DFT results

CSi5 in I-4m2 by PBEsol => atomic volume 16.4 Å³/atom
K3NbO9Ta2 in P4/mmm by MACE-MPA-0 (machine-learned potential) => atomic volume 13.2 Å³/atom
trizinc tellurate in R3 by MACE-MPA-0 (machine-learned potential) => atomic volume 11.2 Å³/atom [expt.: Zn3TeO6 (C2/c): volume 11.32 Å³/atom (293 K, diffraction)]
Ag6AlBi in Pmm2, -0.75% uniaxial strain along [010] by CHGNet 0.3.0 (machine-learned potential) => atomic volume 19.5 Å³/atom
CoNiSnZn in P4mm, -1.2% biaxial strain in the (001) plane by PBE => atomic volume 13.8 Å³/atom
Ni3Pd in Pmmn, no spin by PBE => atomic volume 12.1 Å³/atom
HfReS2Te2 in Imm2, +1% biaxial strain in the (001) plane by PBE => atomic volume 25.3 Å³/atom
AuBr2Na in R-3m, at 2 GPa by WC => atomic volume 23.3 Å³/atom
Hf3NbO8 in Amm2 by PET-OMat-S (machine-learned potential) => atomic volume 11.2 Å³/atom
Y2Ni3Ga9 in Cmcm by PBE => atomic volume 16.2 Å³/atom
LiRuY2 in Fm-3m by PBEsol => atomic volume 20.2 Å³/atom
Cd3Mg2O8Sn3 in C2 by r2SCAN => atomic volume 14.8 Å³/atom
CoRuSi4 in R-3m by MACE-MPA-0 (machine-learned potential) => atomic volume 14.0 Å³/atom
10H-zinc monosulfide, +2% biaxial strain in the (10-10) plane by Stillinger-Weber (force field) => atomic volume 20.1 Å³/atom [expt.: unstrained ZnS (10-layer polytype, P63mc): volume 19.76 Å³/atom (diffraction)]
silver bismuthate in R-3, +3.6% uniaxial strain along [0001] by PBEsol => atomic volume 14.7 Å³/atom [expt.: unstrained AgBiO3 (R-3): volume 14.81 Å³/atom (diffraction)]
1T-RhTe2 in P-3m1 by PET-MAD-S 1.6 (machine-learned potential) => atomic volume 24.7 Å³/atom [expt.: RhTe2 (Pa-3): volume 22.27 Å³/atom (diffraction)]
B3CFeLu in Pbam by PBE => atomic volume 8.8 Å³/atom
AgInSn2 in P-6m2 by TPSS => atomic volume 26.1 Å³/atom
zinc-blende gallium mononitride, at 3 GPa by PBE => atomic volume 11.6 Å³/atom [expt.: GaN (P63mc) at ambient pressure: volume 11.52 Å³/atom (diffraction)]
SnGe in P63mc by GFN1-xTB (tight binding) => atomic volume 28.3 Å³/atom
Ge3Si2Sn in Cm, Imm2 order by PBEsol => atomic volume 23.6 Å³/atom
GaInLaNi in Cmmm by MACE-MPA-0 (machine-learned potential) => atomic volume 22.2 Å³/atom
boron nitride in P-6m2, +2% biaxial strain in the (0001) plane by r2SCAN+rVV10 => atomic volume 9.1 Å³/atom [expt.: unstrained BN (F-43m): volume 5.91 Å³/atom (diffraction)]
Ta3V3B8 in Cm, -3.6% biaxial strain in the (001) plane by MACE-MPA-0 (machine-learned potential) => atomic volume 9.2 Å³/atom
BiSb3Se3Te3 in R3m, at 3 GPa by r2SCAN+D3(BJ) => atomic volume 28.2 Å³/atom
chromium disulfide in Fd-3m, +3% biaxial strain in the (001) plane by PBEsol => atomic volume 17.2 Å³/atom
B3 zinc monoxide by LDA => atomic volume 11.5 Å³/atom [expt.: ZnO (P63mc): volume 11.80 Å³/atom (diffraction)]
BiCl2N2Sb in Cmmm, at 4.5 GPa by PBE => atomic volume 19.1 Å³/atom
Cd4S3Te in P3m1, -3.6% biaxial strain in the (0001) plane by PBEsol => atomic volume 25.9 Å³/atom
Cr3GeNa3O8 in P2/m, +1% uniaxial strain along [010] by PET-OMat-S (machine-learned potential) => atomic volume 11.4 Å³/atom
CuInO8W2 in C2/c, -0.5% biaxial strain in the (001) plane by AM05 => atomic volume 11.5 Å³/atom [expt.: unstrained CuInO8W2 (C2/c): volume 11.68 Å³/atom (diffraction)]
hafnium trisulphide in P2_1/m by SevenNet-l3i5+D3(BJ) (machine-learned potential) => atomic volume 19.8 Å³/atom